Au2O(TeO3)2 (Pba2) by r2SCAN+rVV10 → elastic constant (C44) 12.5 GPa, elastic constant (C55) 7.0 GPa, elastic constant (C66) 52.9 GPa
CaIn2O4 (Pnma) by HSE06 hybrid DFT → calculated band gap 3.5 eV; vs experiment: band gap 3.88 eV (orthorhombic, powder, diffuse reflectance)
Ba2Pd4ZnSb3 (P-4m2) by r2SCAN meta-GGA → energy of formation -0.8 eV/atom
AgNb3VS8 (R3m) by r2SCAN+rVV10 → spin polarisation of current 0.0 %